Computed values

Within HSE, SrLaZnRuO6 [Pc] is found to have a calculated minimum vertical gap between the valence and conduction bands of 2.79 eV.
Within HSE, Ca4Al2Si2O11 [C2] is found to have a calculated minimum vertical gap between the valence and conduction bands of 6.57 eV.
TlCuTiSe3 [P21/m] was studied in HSE, where its calculated minimum vertical gap between the valence and conduction bands equals 1.05 eV, its crystal density equals 6.56 g/cm³ and its formation energy with respect to competing phases equals 17 meV atom⁻¹.
Within HSE, LuSbO4 [P21/c] is found to have a calculated minimum vertical gap between the valence and conduction bands of 4.44 eV, a crystal density of 8.20 g/cm³ and a formation energy with respect to competing phases of -64 meV atom⁻¹.
La2ZnTiO6 [P21/c] was studied in HSE, where its calculated minimum vertical gap between the valence and conduction bands equals 4.75 eV, its crystal density equals 6.56 g/cm³ and its formation energy with respect to competing phases equals 25 meV atom⁻¹. Measurements on it find a band gap of 3.9 eV (powder, diffuse reflectance).
Within HSE, CaZnO2 [Pnma] is found to have a calculated minimum vertical gap between the valence and conduction bands of 3.79 eV.
LiGe3SbSe5 [R3m] was studied in r2SCAN+rVV10, where its calculated minimum vertical gap between the valence and conduction bands equals 0.94 eV.
weberite-type Na2MgCrF7 was studied in HSE, where its calculated minimum vertical gap between the valence and conduction bands equals 5.96 eV.
ZrS2 [P-3m1] was studied in HSE06+D3, where its calculated minimum vertical gap between the valence and conduction bands equals 2.21 eV, its calculated fundamental gap including spin–orbit effects equals 1.37 eV, its crystal density equals 4.02 g/cm³ and its formation energy with respect to competing phases equals -48 meV atom⁻¹. When it is measured, the band gap is 1.78 eV (single crystal, optical absorption) and the density is 3.87 g/cm³ (hexagonal).
Within HSE, CdZn2O3 [Cmc21] is found to have a calculated minimum vertical gap between the valence and conduction bands of 1.86 eV and a calculated fundamental gap including spin–orbit effects of 1.85 eV.
Within HSE, CuIn2AsTe2 [Cc] is found to have a calculated minimum vertical gap between the valence and conduction bands of 0.69 eV, a calculated fundamental gap including spin–orbit effects of 0.52 eV, a crystal density of 5.76 g/cm³ and a formation energy with respect to competing phases of 22 meV atom⁻¹.
MgCdO2 [R-3m] was studied in r²SCAN, where its calculated minimum vertical gap between the valence and conduction bands equals 2.47 eV.
MgCd2Se2S [Cmc21] was studied in HSE, where its calculated minimum vertical gap between the valence and conduction bands equals 2.46 eV.
Within HSE, AgHgSI [P212121] is found to have a calculated minimum vertical gap between the valence and conduction bands of 2.56 eV, a crystal density of 6.21 g/cm³ and a formation energy with respect to competing phases of -2 meV atom⁻¹. When AgHgSI (low-temperature orthorhombic) is measured, the density is 6.68 g/cm³ (X-ray density).
zincblende GaN [F-43m] was studied in HSE, where its calculated minimum vertical gap between the valence and conduction bands equals 3.00 eV and its calculated fundamental gap including spin–orbit effects equals 3.00 eV. When GaN (F-43m) is measured, the band gap is 3.3 eV (zincblende, 0 K, direct) and the band gap is 3.28 eV (zincblende).
Within r2SCANh, La6WO12 [R-3] is found to have a calculated minimum vertical gap between the valence and conduction bands of 4.47 eV, a calculated fundamental gap including spin–orbit effects of 4.34 eV, a crystal density of 6.62 g/cm³ and a formation energy with respect to competing phases of -13 meV atom⁻¹.
Within HSE, Rb3TeSe2 [P-62m] is found to have a calculated minimum vertical gap between the valence and conduction bands of 1.86 eV.
Within r2SCANh, beta-TaON [P21/c] is found to have a calculated minimum vertical gap between the valence and conduction bands of 3.30 eV, a calculated fundamental gap including spin–orbit effects of 3.06 eV, a crystal density of 11.02 g/cm³ and a formation energy with respect to competing phases of -55 meV atom⁻¹. In experiments on it, the smallest direct gap is 2.67 eV (powder, optical) and the band gap is 2.5 eV (approximate value).
MgCd2ZnS4 [I-4] was studied in HSE, where its calculated minimum vertical gap between the valence and conduction bands equals 2.94 eV and its calculated fundamental gap including spin–orbit effects equals 2.93 eV.
Within HSE, Sc2Ti2O7 [Fd-3m] is found to have a calculated minimum vertical gap between the valence and conduction bands of 4.08 eV, a crystal density of 4.23 g/cm³ and a formation energy with respect to competing phases of 102 meV atom⁻¹.
Within r2SCAN0, Pb2O(SO4) [C2/m] is found to have a calculated minimum vertical gap between the valence and conduction bands of 5.54 eV, a crystal density of 7.03 g/cm³ and a formation energy with respect to competing phases of -14 meV atom⁻¹. In the lab, it shows a density of 7.02 g/cm³ (monoclinic, calculated from X-ray cell).
Within HSE, La2MgGeO6 [R-3] is found to have a calculated minimum vertical gap between the valence and conduction bands of 6.24 eV, a calculated fundamental gap including spin–orbit effects of 6.10 eV, a crystal density of 6.69 g/cm³ and a formation energy with respect to competing phases of 3 meV atom⁻¹.
Within r²SCAN, Sr3Ga3Ge2TaO14 [P321] is found to have a calculated minimum vertical gap between the valence and conduction bands of 4.28 eV.
WNCl3 [P-1] was studied in HSE06+D3, where its calculated minimum vertical gap between the valence and conduction bands equals 2.97 eV, its crystal density equals 4.20 g/cm³ and its formation energy with respect to competing phases equals 25 meV atom⁻¹.